DFT results

Au6Cu (P4/mmm) by r2SCAN+D3(BJ) => electronic DOS in a window of about ±0.4 eV centered on the Fermi energy 0.251 states/eV per atom
Ca2Ti3O8 (C2/m) by GGA-PBEsol => calculated widest gap in the density of states around EF 2.806 eV, calculated energy of the lowest unoccupied state relative to the highest occupied state 2.806 eV
C11b Ti2Pd by r²SCAN => E_form -0.47 eV/atom
Ge5Si3 (Amm2), neutral vacancy on the Ge sublattice (site 1 of 4), periodic cell with 48 atoms by HSE => calculated energy of the lowest unoccupied state relative to the highest occupied state 0.000 eV
Nb2Mo3 (R-3m) by GGA-PBEsol => E_form -0.11 eV/atom
LaPd2Sn2(010) (C2/m), film thickness 6.8 Å by HSE => calculated electronic band gap 0.00 eV
SiSe2 (P2_1/c) by MACE-MPA-0+D3(BJ) (machine-learned potential) => E_form -0.43 eV/atom; vs observed: SiSe2 (Ibam): formation enthalpy = -180 kJ/mol (298 K, thermochemical tables)
PtCuPS2 (Cmc2_1), neutral interstitial Ar atom, relative to the pure elements, supercell of 30 atoms by HSE (remark: doubtful: it includes the strain energy of another functional's geometry) => E_f 5.34 eV
Ga4N2PAs (Pmm2), O dopant on a N site, doped with 25% oxygen by r²SCAN => cell parameter a 3.613 angstrom, cell parameter along the b axis 7.224 angstrom, lattice parameter c 4.957 angstrom, average of the 4 shortest interatomic distances from the doping site 2.137 angstrom, atomic volume change ΔΩ/Ω0 1.504 %
ScPd6Pb2 (P-62m) by GGA-PBEsol => electronic DOS in a window of about ±0.4 eV centered on the Fermi energy 0.341 states/eV per atom, VRH shear modulus G 36.45 GPa, E_Hill 100.1 GPa, single-crystal elastic constant C11 203.4 GPa, single-crystal elastic constant C12 117.8 GPa, single-crystal elastic constant C13 103.9 GPa
Sc2TiRh5B2 (P4/mbm) by GGA-PBEsol => electronic DOS in a window of about ±0.4 eV centered on the Fermi energy 0.294 states/eV per atom
Ga2Al4AsSb5 (C2), Te dopant on a Sb site (site 2 of 5), 1/15 substitution by HSE (remark: doubtful) => substitutional energy 0.43 eV
Ti15In6Bi2As (Fmmm) by r2SCAN+rVV10 (remark: doubtful: it includes the strain energy of another functional's geometry) => E_form -0.29 eV/atom
ScCu6Si2 (P4/mmm), neutral vacancy on the Si sublattice, periodic cell with 36 atoms by GGA-PBEsol => electronic DOS in a window of about ±0.4 eV centered on the Fermi energy 0.373 states/eV per atom
Mg2RhAu (P4/mmm), neutral Mg antisite on the Rh site, periodic cell with 32 atoms by optB88-vdW => electronic DOS in a window of about ±0.4 eV centered on the Fermi energy 0.309 states/eV per atom
Pd5SnTeSe (Cmmm) by MS-PBEl => electronic DOS in a window of about ±0.4 eV centered on the Fermi energy 0.421 states/eV per atom